First-principles data

NbSTe in P-6m2 (strained +3.6% in shear between [1-100] and [0001]) was studied in DFT-LDA, where its density of states within about 0.2 eV of the Fermi energy equals 1.121 states/eV per atom.
Within MACE-MPA-0 (machine-learned potential), TaNbMo in P3m1 is found to have a volume per atom of 17.3 Å³ per atom.
L11 PtCu in R-3m was studied in DFT-LDA, where its volume per atom equals 13.1 Å³ per atom.
zinc-blende ZnSe in F-43m (+1% biaxial strain in the (111) plane) was studied in WC, where its volume per atom equals 22.6 Å³ per atom. Experiment gives unstrained ZnSe (F-43m) a volume of 22.76 Å³/atom (diffraction).
Within PET-OMAD-S (machine-learned potential), cubic SrTiO3 (uniaxially strained by +1.6% along [111]) (remark: without LO-TO splitting) is found to have an ω_max(Γ) of 523 cm-1. As measured, unstrained SrTiO3 (cubic perovskite, Pm-3m) has a highest zone-centre phonon of 546 cm⁻¹ (earlier experimental reports).
Hf2TiGeO8 in Cm (+0.5% biaxial strain in the (001) plane) was studied in r2SCAN meta-GGA, where its distance from oxygen to the furthest atom in its first coordination sphere equals 2.232 Å and its strain perpendicular to the (001) plane equals -0.373 %.
ZrTiCN in P4/mmm was studied in r2SCAN meta-GGA, where its single-crystal elastic constant C13 equals 115.4 GPa, its single-crystal elastic constant C33 equals 495.7 GPa, its single-crystal elastic constant C44 equals 172.5 GPa, its ν (Hill average) equals 0.208, its longitudinal sound velocity vl (polycrystalline) equals 9.165 km s⁻¹ and its shear sound speed (polycrystalline) equals 5.564 km s⁻¹. In the lab, ZrTiCN (alloy, Fm-3m) shows a Poisson's ratio of 0.21 (sound velocity).
magnesioferrite (MgFe2O4) was studied in DFT (PBEsol) (remark: not the ground state), where its ρ_calc equals 4.500 g/cm³, its average nearest-neighbor distance equals 1.982 Å, its unit cell dimension a equals 8.389 Å and its mean bond length between the Fe site and its 6 nearest neighbours equals 2.013 Å. When it is measured, the density is 4.52 g/cm³ (spinel, given as specific gravity) and a = 8.389 Å (spinel).
Within PBE+D3(BJ), 3R-WS2 in R3m (at 1.5 GPa) is found to have a unit cell dimension a of 3.146 Å, a c-axis length of 17.76 Å, a ρ_calc of 8.115 g/cm³, an average nearest-neighbor distance of 2.403 Å, a shortest center-to-vertex distance in the S coordination polyhedron of 2.402 Å and a distance from sulfur to the furthest atom in its first coordination sphere of 2.403 Å. As measured, WS2 (3R, R3m) at ambient pressure has a = 3.16, c = 18.45 Å and a density of 7.73 g/cm³.
Tb5Fe2Zn2In2 in Pbam was studied in DFT (PBE), where its volume per atom equals 22.6 Å³ per atom.
Within PBE+D3(BJ), ordered Mo0.25W0.75S2 in Imm2 (+0.8% isotropic strain within the (001) plane) is found to have a distance from molybdenum to the furthest atom in its first coordination sphere of 2.407 Å and a strain perpendicular to the (001) plane of -0.205 %.
Within DFT (PBE), Cu2Ag5In3 in Pm (under 1.5 GPa pressure) is found to have a unit cell dimension a of 6.633 Å, a b of 3.087 Å, a c-axis length of 9.359 Å, a ρ_calc of 8.939 g/cm³, an average nearest-neighbor distance of 2.750 Å and a shortest center-to-vertex distance in the Cu coordination polyhedron of 2.669 Å.
Ga2AlBN4 in P3m1 was studied in optB88-vdW (remark: doubtful), where its CBM effective mass equals 0.30 m_0.
Within DFT (PBE), Ga5AlP2As4 in R3 (under 4 GPa pressure) is found to have a mh* (harmonic average over directions) of 0.193 m_0.
Fe2Co3Ni in Cm was studied in DFT (PBE), where its unit cell dimension a equals 8.419 Å, its b equals 4.006 Å, its c-axis length equals 4.915 Å, its ρ_calc equals 8.519 g/cm³, its average nearest-neighbor distance equals 2.403 Å and its conventional unit cell angle β equals 125.3 deg.
Within DFT (PBEsol), a two-dimensional crystal of Cs2S is found to have an average nearest-neighbor distance of 3.342 Å, a thickness between the outermost atoms of 3.018 Å, a unit cell dimension a of 5.165 Å and a mean bond length between the S site and its 6 nearest neighbours of 3.342 Å.
MnPdCo2 in P4mm (uniaxially strained by +0.75% along [001]) was studied in DFT (PBE), where its volume per atom equals 12.7 Å³ per atom.
MnP-type PtGe in Pnma was studied in DFT (PBEsol), where its ρ_calc equals 13.75 g/cm³, its average nearest-neighbor distance equals 2.484 Å, its unit cell dimension a equals 5.732 Å, its b equals 3.717 Å, its c-axis length equals 6.071 Å and its mean bond length between the Pt site and its 10 nearest neighbours equals 2.734 Å. Experiment gives it a = 5.75, b = 3.72, c = 6.11 Å (powder, X-ray diffraction, on the paper's own axes).
ordered Zr0.25Hf0.5Ti0.25S2 in C222 (uniaxially strained by +1% along [001]) was studied in DFT (PBE), where its volume per atom equals 23.2 Å³ per atom.
NaNiVO4 in Cmcm was studied in DFT (PBEsol), where its ρ_calc equals 4.126 g/cm³, its average nearest-neighbor distance equals 1.813 Å, its unit cell dimension a equals 5.492 Å, its b equals 8.687 Å, its c-axis length equals 6.634 Å and its mean bond length between the Ni site and its 2 nearest neighbours equals 1.940 Å.
wurtzite CdTe in P63mc was studied in GW (G₀W₀@PBE), where its calculated direct gap Eg,dir equals 1.260 eV. Experimentally, CdTe (wurtzite, P63mc) has a band gap of 1.53 eV (nanostructure, micro-photoluminescence).
Within PW91, ZrCu in Pm-3m is found to have a single-crystal elastic constant C44 of 50.35 GPa, a ν (Hill average) of 0.388, a longitudinal sound velocity vl (polycrystalline) of 4.750 km s⁻¹, a shear sound speed (polycrystalline) of 2.029 km s⁻¹ and a θD^el of 264.1 K. Experiment gives ZrCu (amorphous) a Poisson's ratio of 0.36 (293 K), a transverse speed of sound of 1.98 km/s (ultrasonic velocity) and a Debye temperature of 231 K.
ordered Ta0.25Nb0.75Si0.75Ge0.25 in Pm was studied in PET-MAD-S 1.6 (machine-learned potential), where its isotropic shear modulus μ (Hill approximation) equals 69.23 GPa, its E_VRH equals 182.4 GPa, its ν (Hill average) equals 0.317, its longitudinal sound velocity vl (polycrystalline) equals 5.749 km s⁻¹, its shear sound speed (polycrystalline) equals 2.974 km s⁻¹ and its θD^el equals 390.5 K.
Within r2SCAN+rVV10, BiVSe4 in Cmmm is found to have a net magnetization of 0.11 μB per atom.
Within MACE-MPA-0 (machine-learned potential), TiNiAl2 in I4/mmm (uniaxially strained by +1.5% along [001]) is found to have a volume per atom of 13.8 Å³ per atom.
Within MACE-MPA-0 (machine-learned potential), ordered Cd0.5Zn0.5O in R-3m is found to have a volume per atom of 11.8 Å³ per atom.
Within PBE+U, Ni2Mn5VO12 in C2/m is found to have a formation energy per atom of -1.71 eV atom⁻¹.
Within DFT (PBEsol), AlScSi2O7 in C2 (remark: doubtful) is found to have a formation energy per atom of -3.09 eV atom⁻¹.
Ge2Si in P3m1 (uniaxially strained by +0.75% along [11-20]) was studied in DFT (PBEsol), where its strain energy per atom equals 0.511 meV per atom and its σ_uniaxial (tensile > 0) equals 1.011 GPa.
Within DFT (PBE), a two-dimensional crystal of GeSe (biaxially strained in plane by -1.5%) is found to have a strain energy per atom of 3.063 meV per atom and an average in-plane stress σ2D (+ tensile, − compressive) of -0.815 N/m.
Within r2SCAN meta-GGA, InGa2PAs2 in P3m1 is found to have a bulk elastic modulus of 69 GPa.
Within PET-OMAD-S (machine-learned potential), InGa3Sb2N6 in P3m1 is found to have a formation energy per atom of 0.01 eV atom⁻¹.